Crystal  Symmetry  System  Method  Result  lab value
SnGe  P3m1  -  DFT (r2SCAN)  lattice constant a 4.333 Å; lattice constant c 10.71 Å  -
tetragonal AGS  -  -  DFT (r2SCAN)  lattice constant a 5.756 Å; lattice constant c 10.39 Å; density 4.663 g/cm³; mean distance to the nearest neighbour 2.354 Å; shortest distance between two atoms 2.287 Å  a = 5.757, c = 10.304 Å (chalcopyrite), density 4.702 g/cm³ (298 K)
TiTaC  Imma  Sc substituting for Ti, 1 in 8  DFT (PBEsol)  lattice constant a 6.081 Å; lattice constant b 6.122 Å; lattice constant c 8.640 Å; mean distance from the doped site to its 3 nearest neighbours 2.244 Å; change in volume per atom 1.568 %  -
TiSiC2  R3m  point defect Zr_Ti, on 1 of 7 sublattice sites  DFT (PBE)  lattice constant a 3.208 Å; lattice constant c 16.23 Å; mean distance from the doped site to its 4 nearest neighbours 2.148 Å; change in volume per atom 1.825 %  -
Ta3C2Si  P6_3/mmc  -  DFT (r2SCAN)  lattice constant a 3.159 Å; lattice constant c 17.75 Å  -
La2CuO4  Fmmm  -  DFT (PBEsol)  lattice constant a 5.602 Å; lattice constant b 5.607 Å; lattice constant c 12.51 Å; density 6.853 g/cm³; mean distance to the nearest neighbour 2.195 Å; mean distance from Cu to its 4 nearest neighbours 1.982 Å  a = 5.365, b = 5.409, c = 13.17 Å (diffraction, on the paper's own axes); La2CuO4 (Cmce): density 7.03 g/cm³ (single crystal, annealed in N2)
ScAlN2  P3m1  -  DFT (LDA)  lattice constant a 3.305 Å; lattice constant c 5.034 Å  -
β-germanium(IV) nitride  P6_3/m  -  DFT (PBEsol)  lattice constant a 8.057 Å; lattice constant c 3.085 Å  a = 8.028, c = 3.077 Å (β)
ZrSiC2  P3m1  point defect As_C (site 2 of 6), on 1 of 24 sublattice sites  DFT (PBEsol)  lattice constant a 3.323 Å; lattice constant c 16.91 Å; mean distance from the doped site to its 4 nearest neighbours 2.289 Å; change in volume per atom 2.729 %  -
Si4Ge3C  P-43m  -  DFT (PBE)  lattice constant a 5.283 Å  -
C15 ZrV2  Fd-3m  Co substituting for V, 1 in 16  DFT (PBEsol)  lattice constant a 7.236 Å; mean distance from the doped site to its 6 nearest neighbours 2.493 Å; change in volume per atom -0.878 %  -
L21 TiFe2Sn  -  point defect In_Sn, on 1 of 8 sublattice sites  DFT (PBEsol)  lattice constant a 5.960 Å; mean distance from the doped site to its 8 nearest neighbours 2.596 Å; change in volume per atom 0.088 %  -